spinel CoRh2O4: theory against experiment

### Curie-Weiss temperature
| source | value | notes |
|---|---|---|
| lab | -31 K | spinel |
| lab | -30 K | spinel |
| lab | -35.8 K | for Co, from the magnetic susceptibility, on a polycrystal |
| r2SCAN+U | -19 K | calculated |
| r2SCAN+U fit to orders | -19 K | calculated |